Calculated properties

As measured, undoped Nb2O5 (U3O8 type) has a band gap of 3.3 eV. We ran DFT (r2SCAN) on Ge substituting for O (next to 3 Nb) in B-Nb2O5 (C2/c) (1 in 20) and found that its calculated widest band gap in the vicinity of the Fermi level is 2.003 eV and its calculated ε(lowest unoccupied) − ε(highest occupied) is 0.439 eV.

We ran hybrid DFT (HSE06) on a Mo dopant on a Si site in orthorhombic zinc silicon nitride (Pna2_1, No. 33) (substituted fraction x = 1/8) and found that its calculated widest band gap in the vicinity of the Fermi level is 2.217 eV, its calculated ε(lowest unoccupied) − ε(highest occupied) is 2.217 eV, its cell spin magnetic moment is 2 Bohr magnetons and its largest on-site spin moment is 1.135 Bohr magnetons.

When undoped BaTiO3 (tetragonal, P4mm) is measured, the band gap is 3.2 eV. When a Se dopant on an O site (site 1 of 2) in 6H-barium titanate (substituted fraction x = 1/18) is calculated with hybrid DFT (HSE06), the calculated widest band gap in the vicinity of the Fermi level is 1.794 eV and the calculated ε(lowest unoccupied) − ε(highest occupied) is 1.794 eV.

We ran DD-PBE0 on a neutral missing Mg atom in magnesium boron nitride (P6_3/m, No. 176) (28 atoms/cell) and found that its calculated widest band gap in the vicinity of the Fermi level is 3.460 eV and its calculated ε(lowest unoccupied) − ε(highest occupied) is 3.460 eV.

When Ba2LaTaO6 (C2/m, No. 12) is calculated with optB88-vdW, the calculated widest band gap in the vicinity of the Fermi level is 3.633 eV and the calculated ε(lowest unoccupied) − ε(highest occupied) is 3.633 eV.

Measurements on Ge0.3Si0.7 (alloy, amorphous) find an optical gap of 1.5 eV (film, hydrogenated amorphous alloy). When a C dopant on a Ge site (next to 4 Ge) in ordered Ge0.3Si0.7 (I-4m2, No. 119) (substituted fraction x = 1/9) is calculated with DFT (r2SCAN), the calculated widest band gap in the vicinity of the Fermi level is 0.715 eV and the calculated ε(lowest unoccupied) − ε(highest occupied) is 0.715 eV.

When CaV2O6 (C2/m) is calculated with DD-r2SCANH, the calculated widest band gap in the vicinity of the Fermi level is 5.730 eV and the calculated ε(lowest unoccupied) − ε(highest occupied) is 5.730 eV.

We ran hybrid DFT (HSE06) on a Si dopant on an As site in FrAu2As (P2_1/m, No. 11) (substituted fraction x = 1/8) (remark: doubtful: the cell isn't fully relaxed) and found that its calculated widest band gap in the vicinity of the Fermi level is 1.006 eV and its calculated ε(lowest unoccupied) − ε(highest occupied) is 0.000 eV.

When undoped BiTaO4 (P-1) is measured, the band gap is 3.06 eV (powder, UV-vis diffuse reflectance). We ran DFT-PBEsol on an As dopant on a Bi site (site 1 of 2) in bismuth tantalate (P-1, No. 2) (substituted fraction x = 1/4) and found that its calculated widest band gap in the vicinity of the Fermi level is 2.806 eV and its calculated ε(lowest unoccupied) − ε(highest occupied) is 2.806 eV.

We ran HSEsol on ordered Cs0.75Rb0.25Br (Cmmm, No. 65) and found that its calculated widest band gap in the vicinity of the Fermi level is 5.274 eV and its calculated ε(lowest unoccupied) − ε(highest occupied) is 5.274 eV.

When MgHgZn2S4 (I-42m, No. 121) is calculated with hybrid DFT (HSE06), the calculated widest band gap in the vicinity of the Fermi level is 2.672 eV and the calculated ε(lowest unoccupied) − ε(highest occupied) is 2.672 eV.

We ran HSE06+D3(BJ) on S substituting for Br in TaCl3Br (Immm) (1 in 8) and found that its calculated widest band gap in the vicinity of the Fermi level is 1.578 eV, its calculated ε(lowest unoccupied) − ε(highest occupied) is 1.578 eV, its cell spin magnetic moment is 1 Bohr magnetons and its largest on-site spin moment is 0.355 Bohr magnetons.